rhombohedral BiFeO3 / r²SCAN+U / bulk modulus K 112 GPa [experiment: bulk modulus 100 GPa (powder, synchrotron XRD in a diamond anvil cell at room temperature)]
Cr1 O2 Pd1 in R-3m, rhombohedral / vdW-DF3-opt2 / bulk modulus K 177 GPa
hübnerite (MnWO4) / r²SCAN+D3, under hydrostatic pressure (remark: D3 may have made this false) / bulk modulus K 142 GPa [experiment: bulk modulus 131 GPa (single crystal, high-pressure single-crystal diffraction of Macavei and Schulz)]
orthorhombic OsB2 in Pmmn, orthorhombic / MS2 / bulk modulus K 336 GPa [experiment: bulk modulus 365 GPa]
Ag1 Bi1 Br6 Cs2 in Fm-3m, cubic / B3LYP / bulk modulus K 18 GPa [experiment: bulk modulus 27.3 GPa]
cubic BP / RPBE / bulk modulus K 155 GPa [experiment: bulk modulus 173 GPa (zinc blende, elastic measurements)]
hexagonal ReB2 / revPBE+D3 / bulk modulus K 361 GPa [experiment: bulk modulus 317 GPa (polycrystal, 300 K, resonant ultrasound spectroscopy)]
O4 P1 Tm1 in I4_1/amd, tetragonal / MS2, Reuss's bound, as under hydrostatic pressure / bulk modulus K 154 GPa [experiment: bulk modulus 144 GPa (zircon, 300 K, high-pressure XRD)]